Al4GeO8(001) in C2/m, 7.6 Å slab by GGA-PBE => VBM depth below vacuum 6.6 eV
germanium phosphide in C2/m, 2D sheet, 1 ML by PBE+D3(BJ) => calculated minimum direct band gap 1.780 eV; vs experiment: bulk GeP (C2/m): band gap 0.9 eV
monoclinic hafnium oxide(010) in P2_1/c, 10.3 Å slab by GGA-PBEsol => VBM depth below vacuum 3.6 eV
GaCo, (110) film, about 12 Å thick by revPBE => WF 4.5 eV
beta-gallium(II) sulfide by PBE+D3(BJ) => formation enthalpy -0.7 eV atom⁻¹; vs experiment: formation enthalpy -194.1 kJ/mol (298 K)
ordered Mo0.5W0.5Se2 in P-3m1, vanadium at the tungsten position, 1 of 6 replaced by MACE-MPA-0+D3(BJ) (machine-learned potential) => substitutional energy -0.3 eV
Na2La2Sb2O in Imm2 by MACE-MPA-0 (machine-learned potential) => volume per atom 27 Å³/atom
MgAu2TiGe2 in R3m, antimony at the germanium position (4-fold site), 12.5% Sb doping by GGA-PBE (remark: doubtful) => cell spin magnetic moment 0.049 μ_B, highest spin moment of any atom 0.008 μ_B
GaAlO3(11-20) in R3c, 4.9 Å slab by GGA-PBE (remark: doubtful: it includes the strain energy of another functional's geometry) => surface energy 1.5 J/m2
ordered In0.4Al0.6As0.8Sb0.2(11-20) in R3m, 8.4 Å slab by DFT-LDA => VBM depth below vacuum 5.2 eV
silver in Cmcm by GGA-PBE => average DOS within approximately ±0.4 eV of the Fermi level 0.276 states/eV per atom, direction-averaged Drude plasma frequency 8.894 eV, product of resistivity and electron mean free path, averaged over directions 8.670 10⁻¹⁶ Ω m²; vs experiment: Ag (phase not stated): plasma energy 9.01 eV (Drude fit to measurements, epsilon infinity taken as 1)
indium disilicate in C2/m by GGA-PBEsol => volume per atom 12 Å³/atom; vs experiment: volume 11.89 Å³/atom (300 K, diffraction)
ordered Zr0.5Hf0.5O2 in I4_1/a by GGA-PBEsol => static k value 55; vs experiment: Zr0.5Hf0.5O2 (orthorhombic Pca2_1 (ferroelectric), Pca21): static permittivity 32 (film, 10 nm, 300 K, capacitance-electric field measurement)
CuAu-type In0.5Ga0.5As, selenium at the arsenic position, 1 of 16 replaced by PBEsol+D3(BJ) => calculated energy gap between occupied and unoccupied states 0.000 eV
cuprite (cuprous oxide), (111) face, 9.8 Å slab by GGA-PBE (remark: doubtful: it includes the strain energy of another functional's geometry) => surface energy 0.7 J/m2
C11b niobium disilicide(001) in I4/mmm, 12.3 Å slab by GGA-PBEsol => mean nearest-neighbour distance 2.567 Å, film thickness (nucleus to nucleus) 10.36 Å, closest atom–atom distance 2.513 Å